Formula; Symmetry; System; Method; Remark; Result; measured
ZnSiP2; Pna2_1; uniaxial strain ∥ [100]: -0.75%; HSE; -; "lattice constant a 6.418 Å; lattice constant b 7.615 Å; lattice constant c 6.214 Å; density 3.399 g/cm³; mean distance to the nearest neighbour 2.269 Å; shortest distance from Si to its first shell of neighbours 2.232 Å"; unstrained ZnSiP2 (I-42d): density = 3.39 g/cm³ (X-ray)
ordered Ga0.5Al0.5P; P3m1; -; HISS; -; mean electron mass 0.34 m_e; -
Ga6AsBi5; C222; -; PET-MAD-S 1.6 (machine-learned potential); -; lowest optical phonon at the zone centre (negative if imaginary) 45.87 cm⁻¹; -
RuPd2Au6 intermetallic; Immm; -; GGA-PBEsol; -; spin polarisation near the Fermi level -52.17 %; -
Mn5FeCo6 intermetallic; Cmmm; -; PBEsol+DMFT; -; "largest lasting moment of a d shell in the paramagnet 3.264 μB; largest instantaneous moment of a d shell 3.487 μB"; -
NpCuNO; P4/nmm; -; HSE; -; "density of states within about 0.2 eV of the Fermi level 0.010 states/eV per atom; largest spin moment on one atom 2.656 μB"; -
In5AlN4Sb2; P3m1; -; r²SCAN; -; calculated band gap 0.00 eV; -
C4H4O2; P21; -; rVV10; doubtful; hole mass (harmonic mean over directions) 3.206 m_e; -
layered LiCrO2; R-3m; +1.6% uniaxial strain along [0001]; r²SCAN; not the ground state; mean electron mass 1.19 m_e; -
C9H9ClN2O2; P-1; -; r²SCAN+D3(BJ)-ATM; -; volume 9.7 Å³/atom; volume = 10.20 Å³/atom (298 K, diffraction)
ordered PbS0.25Te0.75; R3m; -; r²SCAN; -; volume 34.1 Å³/atom; -
tetragonal BaMoO4; -; +3% strain along the [100] axis, no transverse cell relaxation; HSE; doubtful; mean electron mass 2.09 m_e; -
SbAlO3; R3m; -; GGA-PBEsol; -; mean electron mass 0.39 m_e; -
InAl5As3P3; P3m1; uniaxial strain ∥ [11-20]: -0.75%; HSE; -; volume 22.4 Å³/atom; -
YZnAl intermetallic; Imm2; -; N12; -; density of states within about 0.2 eV of the Fermi level 0.654 states/eV per atom; -
C6H7NO3; P2_1/m; at 1.5 GPa; r²SCAN+D3(BJ); without LO-TO splitting; top optical phonon 3267 cm-1; -